Simulation summary

Crystal	Symmetry	Theory	Remark	Highest zone-center phonon frequency [cm⁻¹]	measured
CaBi2TiO6	R3	HSE06	without LO-TO splitting	682	-
ZrSnF6	P2/c	r2SCAN+rVV10	without LO-TO splitting	556	-
NaBaP	P-62m	r²SCAN	without LO-TO splitting	212	-
LiIn(CO3)2	C2/c	HSE06	without LO-TO splitting	1577	-
NaSnN	P63mc	r²SCAN	without LO-TO splitting	540	-
K2Be2TeS4	Cmcm	r2SCAN+rVV10	without LO-TO splitting	619	-
Sc2WO6	P21212	r²SCAN	without LO-TO splitting	848	-
Li2O2	P-62m	r²SCAN	without LO-TO splitting	895	Li2O2 (P63/mmc): highest zone-centre phonon = 788 cm⁻¹ (powder, Raman)
YMg3Al5Si3N12	P1	r²SCAN	without LO-TO splitting	979	-
Ge(SeO3)2	P21/c	r²SCAN	without LO-TO splitting	856	-
KLiSiF6	F-43m	r2SCAN+rVV10	without LO-TO splitting	712	-
Be3TaBO7	R3m	r²SCAN	without LO-TO splitting	965	-
bismuth selenide iodide (BiSeI)	C2/m	r2SCAN+rVV10	without LO-TO splitting	178	BiSeI (Pnma): highest zone-centre phonon = 181 cm⁻¹ (film, Raman)
InHfTaN4	Ima2	r²SCAN	without LO-TO splitting	786	-
LuBi2S4Cl	C2/m	r²SCAN	without LO-TO splitting	307	-
InGaN2	Pna21	r²SCAN	without LO-TO splitting	666	-
Rb2PtS2	Immm	r2SCAN+rVV10	without LO-TO splitting	353	-
Ba7B16O31	P1	r²SCAN	without LO-TO splitting	1576	-
CuZn(CN)3	Ima2	r²SCAN	without LO-TO splitting	2288	-
magnesium carbodiimide (MgCN2)	R3m	r²SCAN	without LO-TO splitting	2241	-
AgSr2BiS4	Cmmm	r²SCAN	without LO-TO splitting	275	-
Sr3As2O2Te4	C2	r2SCAN+rVV10	without LO-TO splitting	663	-
LiScMg2Si2	P-4m2	r2SCAN+rVV10	without LO-TO splitting	360	-
Zr(SCN)2S	C2/m	r2SCAN+rVV10	without LO-TO splitting	2165	-
HgNbO3	C2/m	r2SCAN+D4	without LO-TO splitting	889	-
Sc2O2Se	P63/mmc	r²SCAN	without LO-TO splitting	629	-
ordered OsGe0.25Si0.75	R3	r²SCAN	without LO-TO splitting	472	-
lithium borofluoride (LiBF4)	Cc	r2SCAN+rVV10	without LO-TO splitting	1148	-
BaNb2O6	P4	r²SCAN	without LO-TO splitting	919	-
delafossite AgScO2	-	r²SCAN	without LO-TO splitting	638	-
Cs3V5O14	P31m	r²SCAN	without LO-TO splitting	1019	-
HoCuSnCl6	R-3	r²SCAN	without LO-TO splitting	301	-